MgPdTe₄ (space group P2₁/c), +1% biaxial strain in the (010) plane by PET-MAD-S 1.6 (machine-learned potential) -> V/N 27.8 Å³ per atom
PtAg₆CuAl₈ (space group Pmmm), on the lattice of PtNi6CuAl8 by WC -> N(E) within ~0.4 eV of EF 0.171 states/eV per atom
Cs2LiSbI6 (space group Fm-3m), at 6 GPa by DFT-PBEsol (remark: without LO-TO splitting) -> highest optical phonon frequency at Γ 345 cm⁻¹
HfW₂TiO₈ (space group P2/m) by DFT-PBE -> N(E) within ~0.4 eV of EF 0.537 states/eV per atom
theta-Al₂O₃, +3% shear strain between [010] and [100] by DFT (LDA) -> average nearest-neighbor distance ⟨dNN⟩ 1.782 Å, shortest O nearest-neighbour distance 1.753 Å, longest center-to-vertex distance in the O coordination polyhedron 1.994 Å
Ni₃Sn₄ (space group C2/m), +1% biaxial strain in the (001) plane by DFT-PBEsol -> unit-cell parameter a 12.24 Å, cell length b 4.074 Å, c lattice constant 5.147 Å, crystal density 8.739 g/cc, average nearest-neighbor distance ⟨dNN⟩ 2.575 Å, shortest Ni nearest-neighbour distance 2.532 Å; vs measured: Ni3Sn4 (C2/m): a = 12.214, b = 4.06, c = 5.219 Å (diffraction, on the paper's own axes); unstrained Ni3Sn4 (C2/m): density = 8.65 g/cm³ (298 K)
half-Heusler TaFeSb (space group F-43m), -1% biaxial strain in the (001) plane by WC -> calculated minimum vertical band gap 1.513 eV
CoP (space group P63/mmc) by DFT-r2SCAN -> N(E) within ~0.2 eV of EF 0.509 states/eV per atom, mean Fermi speed 5.378 10⁵ m/s, energy per atom referenced to the Pnma structure 82.58 meV per atom
InGaP2 (space group P3m1) by TASK -> calculated minimum vertical band gap 1.699 eV; vs measured: Ga0.5In0.5P (alloy, F-43m): band gap = 1.9 eV (298 K, direct, random alloy (disordered Ga/In))
ordered Mg₀.₂₅Zn₀.₇₅O (space group I4̄2m), -1.5% biaxial strain in the (001) plane by PET-OMAD-S (machine-learned potential) -> V/N 11.7 Å³ per atom
K₂TaSbO₆ (space group P4/mmm) by DFT-PBEsol -> electron effective mass m* 0.24 m_0
LiV2O4 (space group P21/m) by DFT-PBEsol -> calculated Eg 0.00 eV